First-principles data

According to PET-OMAD-S (machine-learned potential), Mg$_{2}$Pb$_{2}$Zn [P2/c] (remark: doubtful: it relaxed to a cell whose proportions differ from the given one's by over 8%; without LO-TO splitting) has a highest zone-center phonon of 213 cm⁻¹.
According to LDA, GST124 [R$\bar{3}$m] ([1$\bar{1}$00] axis strained uniaxially by +2%) has an energy relative to the unstrained cell of 1.193 meV/atom and a uniaxial stress, positive in tension of 0.628 GPa.
According to PBEsol, Cu$_{2}$InO$_{4}$Sc [C2/m] (remark: doubtful) has a mean electronic relative permittivity of 5.711 and a long-wavelength refractive index (mean over directions) of 2.390.
According to GW (G₀W₀@PBE), magnesium dichloride [Pmma] has a calculated smallest direct gap of 7.054 eV. In experiments on MgCl2 (R-3m), the band gap is 9.2 eV.
At the RPBE+D3 level, a 2D form of BiSb$_{3}$Te$_{6}$ shows an ionization energy of 4.82 eV.
According to PBE, zinc-blende cuprous chloride has a bulk modulus of 49 GPa. In experiments on it, the bulk modulus is 39.3 GPa (sphalerite).
According to SevenNet-l3i5 (machine-learned potential), Pb3SSeTe [P3m1] has an elastic constant C44 of 32.95 GPa, a Poisson's ratio (Hill average) of 0.290, a longitudinal speed of sound in a polycrystal of 3.061 km/s, a transverse speed of sound in a polycrystal of 1.665 km/s and an elastic Debye temperature of 176.6 K.
At the PW91 level, AlGa$_{2}$N$_{3}$ [P3m1] (ordered P3m1 structure with 17% unlike-atom pairs) (remark: doubtful: it includes the strain energy of another functional's geometry) shows an energy relative to the P63mc order of -1.013 meV/atom.
At the PBE+D3(BJ) level, GaInS$_{2}$ [P$\bar{6}$m2] shows a hole mass (harmonic mean over directions) of 0.357 m_e.
According to PBEsol, Fe$_{7}$O$_{8}$ [R$\bar{3}$m] ([0001] axis strained uniaxially by -1.5%) has a density of states within about 0.4 eV of the Fermi level of 0.780 states/eV per atom, a spin polarisation near the Fermi level of -15.12 %, a largest spin moment on one atom of 3.561 μB, an energy relative to the unstrained cell of 1.072 meV/atom and a uniaxial stress, positive in tension of -1.954 GPa.
At the PBE level, Ca2Hg2CS [P-6] shows a calculated band gap of 0.00 eV.
At the r2SCAN level, Hf2Ti2VN5 [I4/mmm] (at 8 GPa) shows a density of states within about 0.2 eV of the Fermi level of 0.448 states/eV per atom.
At the rigid-ion Morse (force field) level, ZnSiO3 [Imm2] (+2.4% biaxial strain in the (100) plane) shows an energy relative to the unstrained cell of 10.94 meV/atom and a mean in-plane stress, positive in tension of 7.586 GPa.
At the SevenNet-0+D3(BJ) (machine-learned potential) level, CuAu-ordered AlGaN$_{2}$ shows a volume of 10.9 Å³ per atom.
According to MACE-MPA-0 (machine-learned potential), zirconium monocarbide [Fm$\bar{3}$m] (using the TaC cell parameters) (remark: without LO-TO splitting) has a highest zone-center phonon of 492 cm⁻¹.
At the PBE level, Sr2BN2I [R-3m] shows an electron effective mass of 0.37 electron masses.
At the MACE-MPA-0 (machine-learned potential) level, HfO$_{6}$SnSr$_{2}$ [P4/mmm] (initial symmetry P4/mmm) shows a volume of 14.0 Å³ per atom.
At the PET-OMat-S (machine-learned potential) level, C$_{5}$PbSi$_{4}$ [P3m1] shows a formation energy of 0.25 eV per atom.
At the SevenNet-0 (machine-learned potential) level, Al$_{2}$O$_{6}$SrZr [P4/mmm] shows a formation energy of -2.94 eV per atom.
According to r2SCAN+D3(BJ), HfSSe [P3m1] has a hole mass (harmonic mean over directions) of 0.285 m_e.
According to rev-vdW-DF2, CrSSe [P2/m] (remark: doubtful) has a density of states within about 0.2 eV of the Fermi level of 0.596 states/eV per atom.
At the HSE06@PBE level, SiSn [R$\bar{3}$m] shows a calculated band gap of 0.77 eV.
According to PBEsol, lacunar spinel GaMo$_{4}$Se$_{8}$ has a lattice constant a of 10.12 Å, a density of 6.947 g/cm³, a mean distance to the nearest neighbour of 2.442 Å, a shortest distance from Se to its first shell of neighbours of 2.419 Å and a longest distance from Se to its first shell of neighbours of 2.703 Å. When it is measured, a = 10.161 Å (100 K, diffraction).
According to PBEsol, Mo$_{2}$NbTi [Fm$\bar{3}$m] has a volume of 15.8 Å³ per atom.
At the GFN1-xTB (tight binding) level, MoS$_{2}$Se$_{2}$W [Cm] (+2.4% [010]/[001] shear strain) (remark: doubtful: it relaxed to a cell whose proportions differ from the given one's by over 8%) shows an energy relative to the unstrained cell of 2.241 meV/atom and a shear stress of 1.671 GPa.
At the PET-MAD-S 1.6 (machine-learned potential) level, As$_{2}$GaIn$_{3}$P$_{2}$ [P$\bar{4}$m2] (+4.5% [100]/[001] shear strain) shows an energy relative to the unstrained cell of 6.810 meV/atom and a shear stress of 1.901 GPa.
According to PBE, Cr$_{4}$CuS$_{8}$V [F$\bar{4}$3m] (+3% equibiaxial strain in (001)) (remark: not the ground state) has a density of 3.784 g/cm³, a mean distance to the nearest neighbour of 2.347 Å, a shortest distance from Cr to its first shell of neighbours of 2.367 Å, a longest distance from Cr to its first shell of neighbours of 2.486 Å and a strain normal to the (001) plane of -3.112 %.
At the PBEsol level, HfO$_{4}$Sn [P2/c] shows an electron effective mass of 0.41 electron masses.
According to r2SCAN, MgLaTiO4 [I4mm] (remark: doubtful: the gap is so narrow that the bands may be crossed or inverted) has a calculated band gap of 0.13 eV.
According to MACE-MPA-0 (machine-learned potential), magnesium aluminum oxide [I4/mmm] has a formation energy of -2.05 eV per atom. In experiments on MgAl2O4 (spinel, Fd-3m), the formation enthalpy is -549.5 kcal/mol (298.15 K, activity-corrected Al-Mg melt equilibrium).
According to r2SCAN, CrHf$_{2}$N$_{5}$Nb$_{2}$ [I4/mmm] (+1.2% equibiaxial strain in (001)) has a density of states within about 0.2 eV of the Fermi level of 0.414 states/eV per atom, a spin polarisation near the Fermi level of 10.24 % and a largest spin moment on one atom of 3.020 μB.
At the PBEsol level, NaLiAs2Se4 [Cm] (-1% uniaxial strain along [010]) shows a volume of 22.2 Å³ per atom.